First-principles data

GGA-PBEsol gives inverse perovskite Ti₃InN a unit-cell edge length a of 4.149 Å, a mass density of 6.334 g cm⁻³ and a mean distance to the closest neighbouring atom of 2.246 Å. In the lab, Ti3InN (Pm-3m) shows a = 4.19 Å (powder) and a density of 6.15 g/cm³ (cubic, X-ray density).